Compound & Space group & Case & Method & WF [eV] & experiment \\
\hline
MnCo & P4/nmm & (001) surface & DFT-r2SCAN & 3.5 & - \\
orthorhombic AgNSTi (010) surface & Pmn2$_{1}$, #31 & - & DFT-r2SCAN & 4.1 & - \\
cubic BRu$_{3}$Ta (111) surface & Pm-3m, #221 & - & DFT-r2SCAN & 5.2 & - \\
L10-ordered GaMn (110) surface & - & - & DFT-r2SCAN & 4.4 & - \\
cubic NiPd$_{2}$Zn (100) surface & Fm-3m, #225 & - & DFT-r2SCAN & 4.5 & - \\
Tc2MnB & Cmcm & (112) surface & DFT-r2SCAN & 4.6 & - \\
cubic BOs$_{3}$Pa (110) surface & Pm-3m, #221 & - & DFT-r2SCAN & 4.5 & - \\
Fe5Si3 & Cmmm & (221) surface & DFT-r2SCAN & 4.7 & - \\
ThC & Cmcm & (021) surface & DFT-r2SCAN & 2.9 & - \\
quaternary Heusler CoFeRuSi (110) surface & - & - & r2SCAN+rVV10 & 4.8 & - \\
ScIr5SnB3 & Pmc21 & (010) surface & DFT-r2SCAN & 4.7 & - \\
cubic NaO$_{3}$W (310) surface & - & - & DFT-r2SCAN & 3.9 & - \\
tetragonal Al$_{2}$CoCr (101) surface & P4/mmm, #123 & - & DFT-r2SCAN & 4.1 & - \\
LiMgHf2Ir2AlSn & R3m & (11-20) surface & DFT-r2SCAN & 3.2 & - \\
Mn2NiSn & F-43m & (110) surface & DFT-r2SCAN & 4.3 & - \\
tetragonal Hg$_{2}$ScSn (111) surface & P4/mmm, #123 & - & r2SCAN+rVV10 & 4.3 & - \\
monoclinic Ni$_{2}$Pd$_{4}$Sc (001) surface & P2$_{1}$/m, #11 & - & DFT-r2SCAN & 4.7 & - \\
cubic Nb$_{4}$P$_{3}$ (100) surface & I-43d, #220 & - & DFT-r2SCAN & 4.2 & - \\
tetragonal Mn$_{6}$NbV (113) surface & P4/mmm, #123 & - & DFT-r2SCAN & 4.0 & - \\
hexagonal Co$_{3}$Pd$_{2}$V (10-10) surface & P-62m, #189 & - & DFT-r2SCAN & 4.5 & - \\
trigonal Al$_{3}$MnNi$_{2}$ (0001) surface & P-3m1, #164 & - & DFT-r2SCAN & 3.8 & - \\
hexagonal NSc$_{3}$ (0001) surface & P6$_{3}$22, #182 & - & DFT-r2SCAN & 3.9 & - \\
rhombohedral C$_{3}$N$_{6}$Ti$_{2}$ (01-12) surface & R-3c, #167 & - & DFT-r2SCAN & 4.3 & - \\
HfZn3 & P63/mmc & (21-30) surface & DFT-r2SCAN & 4.5 & - \\
NiTe2 & Pnnm & (010) surface, no spin & r2SCAN+rVV10 & 4.7 & NiTe2 (P-3m1): work function = 4.5 eV (single crystal, (0001) face, 300 K, low-energy cutoff in two-photon photoemission) \\
Sr2NiPd3 & R-3m & (11-23) surface, no spin & DFT-r2SCAN & 3.0 & - \\
hexagonal B$_{3}$Fe$_{7}$ (10-10) surface & P6$_{3}$mc, #186 & - & DFT-r2SCAN & 4.2 & - \\
monoclinic CrFe$_{2}$P$_{3}$ (111) surface & P2$_{1}$/c, #14 & - & DFT-r2SCAN & 4.8 & - \\
orthorhombic AsHoPd (101) surface & Pnma, #62 & - & DFT-r2SCAN & 3.1 & - \\
CaNiN & P42/mmc & (001) surface, no spin & DFT-PBEsol & 2.0 & - \\
monoclinic BCTi$_{2}$ (223) surface & C2/m, #12 & - & DFT-r2SCAN & 4.0 & - \\
tetragonal AlGeMn$_{6}$ (113) surface & P4/mmm, #123 & - & DFT-r2SCAN & 4.4 & - \\